Calculated properties

8H-SiC, -1.5% (0001) biaxial strain | Tersoff (force field) | E(ε) − E(0): 8.875 meV/atom | mean biaxial stress (tension positive): -9.407 GPa
Hf2Zr2SnO10 (space group R-3m) | MACE-MPA-0 (machine-learned potential) | VRH shear modulus G: 94.24 GPa | polycrystalline Young's modulus (Hill): 250.3 GPa | elastic tensor component C11: 370.5 GPa | elastic tensor component C12: 152.2 GPa | elastic tensor component C13: 210.2 GPa | elastic tensor component C33: 295.0 GPa
ZnLa2TiO6 (space group R-3) | SevenNet-l3i5 (machine-learned potential) | V/N: 13 A^3/atom; vs measured: ZnLa2TiO6 (P21/c): volume 12.33 Å³/atom (diffraction)
ordered GaP0.25As0.5Sb0.25 (space group Pm), -3.6% (001) biaxial strain | PBE | V/N: 23 A^3/atom
Ag3Bi2SbSe6 (space group P-3m1), [1-100], [0001] shear strain component = +2.4% | r²SCAN | average nearest-neighbor distance ⟨dNN⟩: 2.839 Å | minimum distance from Sb to its nearest neighbors: 2.898 Å | maximum distance from Sb to its first-shell neighbors: 2.911 Å
GeBiInTe4, ultrathin sheet, uniaxially strained by +1.2% along a shortest lattice vector | MS2 (remark: doubtful) | EA: 5.1 eV
thiospinel Co3S4, +1.5% (110) biaxial strain | PBEsol | N(E) within ~0.4 eV of EF: 0.694 states/eV per atom
CoAuNi2Si4 (space group Pm) | PBEsol | ρ: 7.873 g/cm³ | average nearest-neighbor distance ⟨dNN⟩: 2.292 Å | unit-cell parameter a: 5.237 Å | lattice parameter b: 3.438 Å | cell length c: 5.689 Å | conventional-cell β: 90.66 degrees
ordered W0.5Mo0.5Se2 (space group P-3m1), pressurized to 3 GPa | rev-vdW-DF2 | unit-cell parameter a: 3.271 Å | cell length c: 25.19 Å | ρ: 8.477 g/cm³ | average nearest-neighbor distance ⟨dNN⟩: 2.531 Å | minimum distance from Mo to its nearest neighbors: 2.528 Å | maximum distance from Mo to its first-shell neighbors: 2.528 Å
CrCl3, ultrathin sheet | PBEsol | highest spin moment of any atom: 2.836 Bohr magnetons
ScGa2AlN4 (space group P3m1), +3.6% biaxial strain in the (0001) plane, other dimensions held | PBE | average nearest-neighbor distance ⟨dNN⟩: 2.001 Å | minimum distance from N to its nearest neighbors: 1.909 Å | maximum distance from N to its first-shell neighbors: 2.179 Å
Sc2Te3 (space group C2/c), +3% biaxial strain in the (001) plane | PBEsol | lattice parameter b: 7.501 Å | cell length c: 7.334 Å | ρ: 6.029 g/cm³ | average nearest-neighbor distance ⟨dNN⟩: 2.914 Å | minimum distance from Sc to its nearest neighbors: 2.907 Å | maximum distance from Sc to its first-shell neighbors: 3.035 Å; vs measured: unstrained Sc2Te3 (hexagonal): density 5.29 g/cm³ (298 K)
MnFePt6 (space group P4/mmm), (100) plane strained biaxially by +1.5%, remaining dimensions unchanged | PBEsol | average nearest-neighbor distance ⟨dNN⟩: 2.743 Å | minimum distance from Mn to its nearest neighbors: 2.753 Å | maximum distance from Mn to its first-shell neighbors: 2.791 Å
MnP-type NiSi, pressurized to 3 GPa | r²SCAN | V/N: 12 A^3/atom; vs measured: NiSi (Pnma) at ambient pressure: volume 12.15 Å³/atom (diffraction)
ScTaCl8 (space group P2), -1% biaxial strain in the (001) plane | r2SCAN+rVV10 (remark: doubtful: it includes the strain energy of another functional's geometry) | E(ε) − E(0): -0.040 meV/atom
HfV2H4 (space group I4_1/a) | MACE-MPA-0 (machine-learned potential) | V/N: 8 A^3/atom
Ni2MnGa (space group Fm-3m) | PBE | N(E) within ~0.2 eV of EF: 0.696 states/eV per atom | avg. Fermi velocity vF: 4.241 10⁵ m/s | spin polarization near the Fermi level: -33.40 % | highest spin moment of any atom: 3.314 Bohr magnetons; vs measured: ordered moment 2.74 μB (L2_1, for Mn, extrapolated to 0 K by fit, polarised neutron scattering)
In3AsSb2 (space group I-4m2) | PET-OMAD-S (machine-learned potential) | VRH shear modulus G: 21.63 GPa | polycrystalline Young's modulus (Hill): 56.03 GPa | elastic tensor component C11: 78.97 GPa | elastic tensor component C12: 22.18 GPa | elastic tensor component C13: 36.31 GPa | elastic tensor component C33: 62.30 GPa
ordered Zr1.5Hf1.5N4 (space group Imm2) | LDA (remark: doubtful: it includes the strain energy of another functional's geometry) | E_form: -1.9 eV atom⁻¹
Ga3PAs2 (space group Imm2), at the lattice parameters of Ga3PSb2 | SevenNet-l3i5 (machine-learned potential) | lowest zone-centre optic mode frequency (negative when imaginary): 90.72 cm⁻¹
FeMn2CSn (space group P4/mmm) | PBEsol | magnetization M: 0.6 μ_B/atom
SnBiBr (space group P3m1) | LDA | avg. Fermi velocity vF: 4.096 10⁵ m/s
TiCoIr (space group Imma) | PBEsol | ρ: 12.19 g/cm³ | average nearest-neighbor distance ⟨dNN⟩: 2.518 Å | unit-cell parameter a: 4.694 Å | lattice parameter b: 5.096 Å | cell length c: 6.812 Å | average nearest-neighbor distance at the 16-coordinate Ti site: 2.888 Å
trigonal Se (space group P3_221), -1% (11-20) biaxial strain | PBE | computed electronic band gap: 0.5 eV; vs measured: unstrained Se (P3121): band gap 1.8 eV (298 K)
CuCoAl (space group Pmmm), at the lattice parameters of CuRhAl | PBEsol | average nearest-neighbor distance ⟨dNN⟩: 2.473 Å | average nearest-neighbor distance at the 10-coordinate Co site: 2.552 Å
ordered Sn0.125Si0.875 (space group I-42m) | GW (G0W0@PBE) | computed smallest direct gap: 1.065 eV
monoclinic ZrO2 (space group P2_1/c), pressurized to 8 GPa | PET-MAD-S 1.6+D3(BJ) (machine-learned potential) | V/N: 11 A^3/atom; vs measured: ZrO2 (P21/c) at ambient pressure: volume 11.70 Å³/atom (diffraction)
Li3Cr2Zn3 (space group P4mm), +1% (001) biaxial strain | SevenNet-l3i5 (machine-learned potential) (remark: doubtful: it relaxed to a cell whose proportions differ from the given one's by over 8%) | V/N: 15 A^3/atom
Zn2SiO4 phase II | PBE (remark: doubtful) | directionally averaged hole effective mass (harmonic mean): 2.981 m_0
ordered Ta0.25Nb0.75C (space group P-6m2) | PBE | E_form: -0.5 eV atom⁻¹
ordered Ga0.875Al0.125P (space group P-4m2), +2.4% (001) biaxial strain | MACE-MPA-0 (machine-learned potential) | V/N: 21 A^3/atom
PbTiO3 (space group Amm2) | PBE | E_form: -2.3 eV atom⁻¹; vs measured: PbTiO3 (macedonite, P4mm): formation enthalpy -1198.7 kJ/mol (298.15 K)